Simulation summary

EuCu4P3 in P4/mmm by HSE06 => ΔEf -0.50 eV per atom
Sn3P4 in P-43m by r2SCAN => ΔEf 0.04 eV per atom
CuVO3 in Im-3, -3% biaxial strain in the (001) plane by SevenNet-l3i5 (machine-learned potential) => average volume per atom 9.7 Å³ per atom
NbIrSi in F-43m, on the lattice of NbIrGe by r2SCAN => G_VRH 87.19 GPa, Hill Young's modulus EH 226.4 GPa, elastic tensor component C11 276.1 GPa, elastic tensor component C12 142.2 GPa, elastic tensor component C44 104.0 GPa
Ti4Mn3Fe in P4/mmm, +2% equibiaxial strain in (100) by r2SCAN => lattice constant c 12.10 Å, density 6.439 g/cm^3, average nearest-neighbour interatomic distance 2.583 Å, shortest Mn–X distance (X in the first shell) 2.579 Å, longest Mn bond length in the first coordination shell 2.592 Å, strain perpendicular to the (100) plane -1.256 %
PbGa2 in I4/mmm by HSE06 (remark: without LO-TO splitting) => highest Γ-point phonon frequency 109 1/cm
Hf6Co4Cu5Au in Amm2, -1.6% uniaxial strain along [001] by r2SCAN+rVV10 => average volume per atom 15.2 Å³ per atom
Sr2InAg4Ga3 in P-4m2 by r2SCAN => ΔEf -0.32 eV per atom
Na2SrSe2 in P-3m1, +2% biaxial strain in the (11-20) plane by mTASK => calculated lowest direct band-gap energy E_dir 5.616 eV
hexagonal WO3 in P6/mmm, +3.38% [1-100]/[0001] shear strain by AM05 => elastic strain energy 3.208 meV/atom, shear stress σs 2.016 GPa
CsLiZnF6 in P-31c by PBEsol => ΔEf -2.00 eV per atom
NaSnH in P21/m by PBEsol => mean distance between the sodium site and the 3 closest atoms 2.461 Å
Sc5MnPd4 in P4/mmm, magnetic ordering: ferromagnetic by PBEsol+SOC => average DOS within approximately ±0.4 eV of the Fermi level 0.811 states/eV per atom, maximum magnitude of the site-projected orbital moment 0.022 μB
CsCl-type BaSe by PBEsol => calculated VBM–CBM gap 1.10 eV [experimental value: BaSe (Fm-3m): band gap 3.58 eV]
In2PSb in P-4m2, at 4.5 GPa by r2SCAN => average volume per atom 22.8 Å³ per atom
Ir3Cd7 in Im-3m, -0.5% biaxial strain in the (111) plane by CHGNet 0.3.0 (machine-learned potential) => elastic strain energy 0.177 meV/atom, mean in-plane stress (negative in compression) -0.287 GPa
Au4Si3Sb in I4/mmm by BEEF-vdW (remark: doubtful: it includes the strain energy of another functional's geometry) => ΔEf 0.25 eV per atom
Pd5SnAs2 in Immm by MACE-MPA-0 (machine-learned potential) => ΔEf -0.38 eV per atom
Ge2S3H2 in R-3, (0001) in-plane biaxial strain of +1.5%, no out-of-plane cell relaxation by SevenNet-l3i5+D3(BJ) (machine-learned potential) (remark: doubtful: it relaxed to a cell whose proportions differ from the given one's by over 8%) => elastic strain energy 0.738 meV/atom, mean in-plane stress (negative in compression) 0.362 GPa
MoO3 in Cmcm, uniaxially strained by -0.5% along [010] by r2SCAN+rVV10 => lattice constant a 3.750 Å, unit-cell edge length b 13.89 Å, lattice constant c 3.735 Å, density 4.915 g/cm^3, average nearest-neighbour interatomic distance 1.793 Å, shortest Mo–X distance (X in the first shell) 1.669 Å [experimental value: unstrained MoO3 (rhombic, Pnma): density 4.7 g/cm³]
As2STe2 in R-3m by r2SCAN+rVV10 => electron effective mass 0.10 mₑ
In4Ga2P3As3 in P-4m2 by r2SCAN => average volume per atom 25.1 Å³ per atom
CsRb2MnO4 in I-42m, at 0.5 GPa by ωB97X => largest on-site spin moment 1.738 μB
KMgBiF6 in P312, at 3 GPa by rSCAN => calculated lowest direct band-gap energy E_dir 4.862 eV
SnPt2O6 in C2/m by HSE06+D3 => calculated lowest direct band-gap energy E_dir 3.566 eV
Pd2NiIn in P4/mmm, fixed Pd2AuIn cell by MACE-MPA-0 (machine-learned potential) => G_VRH 37.10 GPa, Hill Young's modulus EH 95.82 GPa, elastic tensor component C11 119.1 GPa, elastic tensor component C12 46.73 GPa, elastic tensor component C13 63.50 GPa, elastic tensor component C33 103.6 GPa
TiNbPtSi3 in Amm2 by vdW-DF3-opt1 => calculated VBM–CBM gap 0.00 eV
CoPt in P-3m1, (0001) in-plane biaxial strain of +1%, no out-of-plane cell relaxation by PBEsol => calculated VBM–CBM gap 0.00 eV [experimental value: unstrained CoPt (P4/mmm): band gap 0 eV (metallic, no gap)]
Nb2MoReSe8 in P3m1, -3% equibiaxial strain in (0001) by r2SCAN+rVV10 => lattice constant a 3.306 Å, lattice constant c 25.85 Å, density 7.465 g/cm^3, average nearest-neighbour interatomic distance 2.540 Å, shortest Mo–X distance (X in the first shell) 2.526 Å, longest Mo bond length in the first coordination shell 2.530 Å
PuGe3 in Pm-3m by HISS (remark: not the ground state) => magnetic moment per atom 1.22 Bohr magnetons per atom
MnCdAl2 in I4/mmm by MACE-MPA-0 (machine-learned potential) (remark: not the ground state; without LO-TO splitting) => highest Γ-point phonon frequency 271 1/cm
SmAg2Zn in R-3m by PBEsol => average volume per atom 21.5 Å³ per atom